DFT results

Ca2SeS in P3m1 / r2SCAN+rVV10 / modulus of rigidity (G): 40 GPa / E-modulus: 97 GPa
CsAs3O6 in C2/c / HSE06 / magnetization M: 0.00 μB/atom
CuMgBeAlS4 in Pc / r2SCAN, averaged at 300 K, over all directions / ⟨mh*⟩: 4.75 m₀
CaAl2S4 in Fddd / HSE06 / calculated band gap Eg: 4.58 eV; vs experiment: band gap = 4.83 eV (single crystal, 13 K, optical absorption)